r2SCAN+rVV10 predicts that Hg3Te2Br2 in I213 has a volume per atom of 31 Å3/atom. When it is measured, the volume is 31.01 Å³/atom (diffraction). r2SCAN+rVV10 predicts that MgCsAs in P4/nmm, no. 129 has a volume per atom of 30 Å3/atom. r²SCAN gives Ta₂Ti₃C₄ in P3̄m1, no. 164 a volume per atom of 11 Å3/atom. r²SCAN gives delafossite-type copper tantalum nitride a volume per atom of 12 Å3/atom. As measured, CuTaN2 (R-3m) has a volume of 12.38 Å³/atom (293 K, diffraction). r²SCAN gives defect chalcopyrite cadmium gallium selenide a volume per atom of 26 Å3/atom. When it is measured, the volume is 25.28 Å³/atom (diffraction). r²SCAN gives sodium yttrium oxide in C2/c, no. 15 a volume per atom of 14 Å3/atom. Experimentally, it has a volume of 13.62 Å³/atom (diffraction). r²SCAN gives NiLuC₂ in Amm2, no. 38 a volume per atom of 11 Å3/atom. r2SCANh gives PtRb₂Te₂ in Immm, no. 71 a volume per atom of 35 Å3/atom. r2SCAN+rVV10 gives SnBeP₂ in I4̄2d, no. 122 a volume per atom of 20 Å3/atom. r²SCAN predicts that La₃Ba₅Se₈ in R3̄m, no. 166 has a volume per atom of 33 Å3/atom. HSE gives InSiS3 in R-3 a volume per atom of 25 Å3/atom. r²SCAN predicts that ordered CaSiAs₀.₅P₁.₅ in C2, no. 5 has a volume per atom of 22 Å3/atom. r²SCAN gives Co₃Y in Cmcm, no. 63 a volume per atom of 15 Å3/atom. Measurements on Co3Y (R-3m) find a volume of 14.79 Å³/atom (diffraction). r²SCAN predicts that Te₄O₉ in R3̄, no. 148 has a volume per atom of 15 Å3/atom. Measurements on it find a volume of 13.97 Å³/atom (diffraction). r²SCAN gives ordered Ge₀.₁₂₅Si₀.₈₇₅ in P1, no. 1 a volume per atom of 20 Å3/atom. r2SCAN+rVV10 predicts that ordered ZnTe₀.₈₇₅S₀.₁₂₅ in P4̄2m, no. 111 has a volume per atom of 27 Å3/atom.